DFT results

triclinic MgZn₃Ge₄As₈ (P1, triclinic) / r²SCAN+rVV10 / V/N 22.8 A^3/atom
monoclinic Mg₄STe₃ (Cm, monoclinic) / optB88-vdW / V/N 31.2 A^3/atom
rhombohedral gallium sesquiselenide (Ga₂Se₃) (R-3c, rhombohedral) / HSE06 / V/N 21.4 A^3/atom; vs experimental value: Ga2Se3 (Cc): volume = 24.56 Å³/atom (diffraction)
cubic LiNbRhGa (F-43m, cubic) / MS-B86bl / V/N 14.2 A^3/atom
AlSb (P63/mmc), +2% biaxial strain in the (0001) plane / r²SCAN / V/N 23.7 A^3/atom; vs experimental value: unstrained AlSb (F-43m): volume = 28.86 Å³/atom (diffraction)
tetragonal Hf₂RhAu₃ (P4mm, tetragonal) / HISS / V/N 17.7 A^3/atom
tetragonal SrMg₂As₂ (I4/mmm, tetragonal) / PBEsol / V/N 23.8 A^3/atom
BC8 elemental silicon, at 4 GPa / PBEsol / V/N 17.2 A^3/atom; vs experimental value: Si (Ia-3) at ambient pressure: volume = 18.26 Å³/atom (diffraction)